Crystal & Symmetry & Case & Theory & Volume [Å³ per atom] & experiment \\
\hline
HfSn$_2$O$_6$ & P$\bar{3}$1m, No. 162 & - & DFT (PBEsol) & 12 & - \\
Ti$_3$W$_2$Al & P4/mmm, No. 123 & - & PET-OMat-S (machine-learned potential) & 16 & - \\
Hg$_5$Se$_4$Te & R3m, No. 160 & [0001] axis strained uniaxially by -1.2% & DFT (PBEsol) & 30 & - \\
TeO$_2$ & C2/c, No. 15 & - & rev-vdW-DF2 & 16 & TeO2 (P41212): volume 14.66 Å³/atom (diffraction) \\